[r²SCAN] HfMnCo in No. 74: density = 11.02 g/cm³, cohesive energy = 5.06 eV/atom, states at Fermi level = 0.653 per eV per atom
[r2SCAN+U] Ba₂CrO₃ in No. 71: volume = 17 Å³/atom
[r²SCAN] Ba₃W₂O₉ in No. 164: theoretical band gap = 3.2 eV
[r²SCAN] Ti₅As₃ in No. 193: formation energy = -1.0 eV/atom
[r²SCAN] CaEuO₂ in No. 123: largest atomic moment = 6.60 μB, magnetisation = 1.35 T, size of the spin polarisation at Fermi level = 82 %, lead of parallel spins over the best other order = 6 meV per magnetic atom
[r2SCAN+rVV10] KTl2ZnCl5 in P21: density = 4.84 g/cm³, cohesive energy = 3.06 eV/atom
[r²SCAN] CmNiAl2 in Cmcm: density = 8.23 g/cm³, energy above competing phases = -15 meV/atom, cohesive energy = 4.49 eV/atom, states at Fermi level = 0.45 per eV per atom
[r²SCAN] CrH₂ in No. 58: volume = 7 Å³/atom
[r2SCAN+U] Cs₂MgVCl₆ in No. 164: formation energy = -2.1 eV/atom
[PBE] La2CdO2Se2 in P42/nmc: theoretical band gap = 2.0 eV; vs measured: band gap = 3.3 eV (tetragonal, approximate)
[PBEsol+DMFT at 600 K with a fixed double counting, paramagnetic] CrFe₂SnGe₂ in No. 65, double counting: fixed, kelvin: 600: paramagnet's gap by DMFT = 0.0 eV, lasting local moment by DMFT = 1.9 μB, instantaneous local moment by DMFT = 2.66 μB
[r²SCAN] AlMoO₄ in No. 12: density = 5.26 g/cm³, energy above competing phases = 0 meV/atom, cohesive energy = 6.04 eV/atom
[r²SCAN] RbMnS₂ in No. 15: largest atomic moment = 3.23 μB, magnetisation = 0.00 T, lead of parallel spins over the best other order = -173 meV per magnetic atom
[r2SCAN+rVV10] CsSnVSe4 in P21: formation energy = -0.9 eV/atom
[r²SCAN] double perovskite Ba₂ScNbO₆: electron mass in the lightest direction = 0.74 mₑ, electron mass in the heaviest direction = 0.74 mₑ, density-of-states mass of the electrons = 3.08 mₑ, electrons' distance to the next band at their edge = 0.00 eV, electrons' least distance to the next band, among the states near their edge = 0.00 eV, hole mass in the lightest direction = 2.08 mₑ
[diffusion Monte Carlo on cohesion (with LDA's fixed nodes, against r2SCAN+rVV10)] anti-Ruddlesden–Popper Ca₄As₂O: correction by diffusion Monte Carlo to the cohesive energy = -0.46 eV per atom
[r²SCAN] ZrV₂O₇ in No. 194: volume = 20 Å³/atom
[r²SCAN] Li₅AuO₄ in No. 12: volume = 10 Å³/atom
[r²SCAN] LuRh₄Zn₃ in No. 65: formation energy = -0.6 eV/atom
[r2SCAN+rVV10] NaOH·H₂O in No. 3: volume = 9 Å³/atom
[r²SCAN] Sc₃Nb₂Si₄ in No. 14: volume = 17 Å³/atom
[PBEsol] FeNi₃Be₃Si in No. 146: density = 6.30 g/cm³, states at Fermi level = 0.46 per eV per atom
[r2SCAN+U] Rb₂GeO₃ in No. 2: theoretical band gap = 3.8 eV
[r2SCAN+rVV10] Ca₂ThI₆ in No. 10: formation energy = -1.5 eV/atom
[the RPA on formation and cohesion (on PBEsol's orbitals)] TiPd₂Al₃ in No. 123: cohesive energy by the RPA = 4.25 eV per atom
[r2SCAN+rVV10] FeO(OH) in No. 160: volume = 9 Å³/atom; vs measured: FeO(OH) (Cmc21): volume = 9.32 Å³/atom (diffraction)
[r²SCAN] Li₄Mg₃Hg₂ in No. 12: volume = 19 Å³/atom
[PBE] MgPSe3 in R-3: volume = 28 Å³/atom; vs measured: volume = 23.91 Å³/atom (diffraction)
[r²SCAN] BaFe₂OSe₂ in No. 59: spin polarisation of a current along its best direction = 0.0 %, largest altermagnetic splitting = 0.00 eV, mean altermagnetic splitting = 0.000 eV, lead of the best altermagnetic order over the best other = -139.9 meV per magnetic atom
[r²SCAN] ThCr2Si2-type LaCo₂Si₂: density = 6.41 g/cm³, energy above competing phases = -67 meV/atom, cohesive energy = 5.20 eV/atom, states at Fermi level = 0.58 per eV per atom
[PBE] MnNiPt in No. 62: volume = 13 Å³/atom
[r²SCAN] RbBiHgF₆ in No. 174: volume = 15 Å³/atom